Calculated properties

zinc sulfide (ZnS) [P6_3/mmc, no. 194] / CHGNet 0.3.0 (machine-learned potential) / lowest Γ-point phonon frequency excluding acoustic modes (imaginary reported as negative): -101.3 cm^-1
BiCuSeO [P4/nmm, no. 129], biaxially strained by -3% in the (110) plane / PET-OMat-S (machine-learned potential) / lowest Γ-point phonon frequency excluding acoustic modes (imaginary reported as negative): 34.08 cm^-1
Cd2Zn2S3Se [P3m1] / PET-OMat-S (machine-learned potential) / lowest Γ-point phonon frequency excluding acoustic modes (imaginary reported as negative): 36.15 cm^-1
Mo2Al3 [I4/mmm, no. 139] / PET-MAD-S 1.6 (machine-learned potential) / lowest Γ-point phonon frequency excluding acoustic modes (imaginary reported as negative): 144.4 cm^-1
GaAl2N3 [Cmc21] / DFT-PBE / lowest Γ-point phonon frequency excluding acoustic modes (imaginary reported as negative): 173.7 cm^-1 / orientationally averaged electronic relative permittivity εr,∞: 4.943 / n∞ (orientational average): 2.223 [experiment: GaAl2N3 (alloy, P63mc): refractive index = 2.211 (film, along c, prism coupling at 632.8 nm)]
ordered In0.25Ga0.75S [P3m1, no. 156] / SevenNet-0+D3(BJ) (machine-learned potential) / lowest Γ-point phonon frequency excluding acoustic modes (imaginary reported as negative): 19.01 cm^-1
spinel cadmium chromium sulfide [Fd-3m, no. 227], biaxially strained by -1% in the (001) plane / PET-OMat-S (machine-learned potential) / lowest Γ-point phonon frequency excluding acoustic modes (imaginary reported as negative): 88.62 cm^-1
Li2MgZrO4 [I-4m2], +1.6% uniaxial strain along [001], other dimensions held / rigid-ion Morse (force field) / lowest Γ-point phonon frequency excluding acoustic modes (imaginary reported as negative): -149.4 cm^-1
Sc2InYN4 [P2/m, no. 10] / PET-MAD-S 1.6 (machine-learned potential) / lowest Γ-point phonon frequency excluding acoustic modes (imaginary reported as negative): 124.0 cm^-1
CuPt-ordered InP0.5As0.5 / DFT (LDA) / lowest Γ-point phonon frequency excluding acoustic modes (imaginary reported as negative): 46.52 cm^-1
3R-calcium disilicide, biaxially strained by +1.2% in the (0001) plane / PET-OMat-S (machine-learned potential) / lowest Γ-point phonon frequency excluding acoustic modes (imaginary reported as negative): 153.0 cm^-1
B1 indium arsenide, biaxially strained by +0.8% in the (111) plane / DFT (r2SCAN) / lowest Γ-point phonon frequency excluding acoustic modes (imaginary reported as negative): 109.5 cm^-1
MoAlN2 [P3m1, no. 156] / PET-OMAD-S (machine-learned potential) / lowest Γ-point phonon frequency excluding acoustic modes (imaginary reported as negative): 178.2 cm^-1
NaSbOSe [R3m, no. 160] / SevenNet-0 (machine-learned potential) / lowest Γ-point phonon frequency excluding acoustic modes (imaginary reported as negative): -118.2 cm^-1
hafnium monosilicide (HfSi) [Cmmm, no. 65] / DFT-PBEsol / lowest Γ-point phonon frequency excluding acoustic modes (imaginary reported as negative): 96.66 cm^-1
MgZr2N3I [P4/mmm, no. 123] / DFT-PBEsol / lowest Γ-point phonon frequency excluding acoustic modes (imaginary reported as negative): 34.56 cm^-1